Computed values

| Compound | Space group | Case | Method | Remark | WF [eV] | experimental value |
|---|---|---|---|---|---|---|
| MnNi2 | - | (110) film, about 8 Å thick | PBEsol | - | 4.54 | - |
| CsCl-type MgRh | Pm-3m | (110) surface, 10.9 Å film | PBE | - | 4.32 | - |
| Li5Bi | R32 | (10-10) slab, 7.6 Å film | PBE | - | 2.95 | - |
| TiSn2Se6 | R-3 | sheet, 2 layers | PBE+D3(BJ) | - | 5.91 | - |
| LaB5C | P4mm | (110) slab, 11.8 Å film | LDA | - | 4.93 | - |
| 1T-TaS2 | P-3m1 | sheet, 2 layers | optB88-vdW | - | 5.26 | TaS2 (P-3m1): work function = 5.2 eV |
| NiSi | Pmmn | (010) slab, 13.1 Å film | PBEsol | - | 4.92 | NiSi (Pnma): work function = 4.82 eV |
| Au3In | Pmmn | (100) surface, 4.7 Å film | PBE+D3(BJ) | - | 4.53 | - |
| BaPb3 | R-3m | (0001) slab, 14.2 Å film | LDA | - | 3.44 | - |
| VCo2Al | Fm-3m | (110) surface, 6.0 Å film | WC | - | 4.55 | - |
| Th3Ge2 | P4/mbm | (101) slab, 7.3 Å film | PBEsol | - | 3.34 | - |
| CaPd2As2 | I4/mmm | (100) slab, 6.4 Å film | r2SCAN | - | 4.10 | - |
| D022-TiGa3 | - | (100) slab, 3.8 Å film | PBE | - | 4.08 | - |
| ordered Ga0.5Al0.5 | C2/m | (100) slab, 4.7 Å film | LDA | - | 4.44 | - |
| VS2 | P4_2/mnm | (100) slab, 17.0 Å film | PBE | - | 5.73 | - |
| PbSnSeS2 | - | sheet | SCAN | doubtful | 6.62 | - |
| ZrWN2 | P-6m2 | (11-20) slab, 7.3 Å film | PBE | - | 2.51 | - |
| NbWS4 | Cm | sheet, 1 layer | r2SCAN+rVV10 | - | 6.06 | - |
| TaGaAs | C2 | (001) slab, 18.0 Å film | PBEsol | - | 4.21 | - |
| NbMoN2 | P3m1 | (11-20) slab, 5.8 Å film | PBE | - | 3.82 | - |
| PdAu | Pm-3m | (110) slab, 13.7 Å film | PBE | - | 5.26 | - |
| MgSc2Al | Fm-3m | (110) slab, 9.7 Å film | PBE | - | 4.03 | - |
| IrCu | P4/mmm | (110) slab, 3.8 Å film | PBEsol | - | 5.34 | - |
| MoSeTe | Pmn2_1 | sheet, 2 layers | LDA | doubtful | 4.59 | - |
| ordered TaTe1.25S0.75 | - | sheet | PBEsol | doubtful | 5.05 | - |
| hcp Ir | - | (11-20) slab, 5.5 Å film | PBE | - | 4.94 | Ir (A1 (fcc), Fm-3m): work function = 5.03 eV (thermionic emission) |
| FeCoB2 | Pmn2_1 | (100) slab, 4.5 Å film | PBE | - | 5.05 | - |
| ZrTiSi4 | F222 | (110) surface, 8.5 Å film | r2SCAN | - | 3.98 | - |
| C49 TiSi2 | Cmcm | (001) surface, 5.4 Å film | PBEsol | - | 4.49 | TiSi2 (Fddd): work function = 4 eV |
| K2NiF4-type Ba2RuO4 | I4/mmm | (001) surface, 13.3 Å film | PBE | - | 1.85 | - |
| ZrSnSe4 | - | sheet | PBEsol | doubtful | 5.82 | - |
| InP | - | (001) film, about 14 Å thick, with Ga for the outermost In | LDA | - | 5.22 | - |